Simulation summary

- CsKTcI6 (space group P312): r²SCAN+rVV10 net magnetization 0.00 μB per atom
- Hf3Si (space group I4/mmm): DFT (r2SCAN) closest Hf–Hf contact distance 2.92 angstrom, Hf–Si nearest-neighbor distance 2.92 angstrom
- GdThPd2 (space group Amm2): DFT (r2SCAN) m(Gd) 7.13 μ_B, m(Th) 0.04 μ_B
- C9H7ClO2 (space group P2_1/c): r²SCAN+rVV10 E_form 0.02 eV/atom
- CsClO3 (space group R3m): r²SCAN shifted to the HSE06 gap RI at 589 nm (polarization ⊥ c) 1.69, refractive index n in the crystallographic c direction at λ = 589 nm 1.54 [experiment: refractive index = 1.587 (powder, at 589 nm, in the basal plane, grain immersion in white light), refractive index = 1.508 (powder, at 589 nm, along c, grain immersion in white light)]
- V3Pd6Pt2 (space group P-1): DFT (r2SCAN) g(EF) 0.87 per eV per atom
- Pb2SnCl8 (space group C2/m), 119Sn Mössbauer spectroscopy: r²SCAN+rVV10 Sn isomer shift relative to CaSnO3 or SnO2 0.75 mm/s, Sn quadrupole splitting 0.96 mm/s, EFG Vzz (Sn) -11.5 ×10²¹ V/m², Sn quadrupolar asymmetry parameter ηQ 0.16
- KCuHF6 (space group P1): DFT (r2SCAN) valence band edge splitting ΔEv between spin channels 0.04 eV, spin splitting between the conduction band edges 0.03 eV
- Sc2SiP (space group Cmcm): DFT (r2SCAN) EFG Vzz (Si) -3.27 ×10²¹ V/m², Si quadrupolar asymmetry parameter ηQ 0.11, EFG Vzz (P) -1.95 ×10²¹ V/m², P quadrupolar asymmetry parameter ηQ 0.12
- FeTiSbO6 (space group P4_2nm): r²SCAN+U bulk elastic modulus 215 GPa
- Rb2Np2S5 (space group Cmce): r²SCAN+rVV10 g(EF) 0.035 per eV per atom
- Mn3Ga2O8 (space group C2/m): r²SCAN+U elastic stiffness constant C11 210 GPa, elastic stiffness constant C12 67.6 GPa, elastic stiffness constant C13 50.0 GPa, elastic stiffness constant C22 371 GPa, elastic stiffness constant C23 85.0 GPa, elastic stiffness constant C33 192 GPa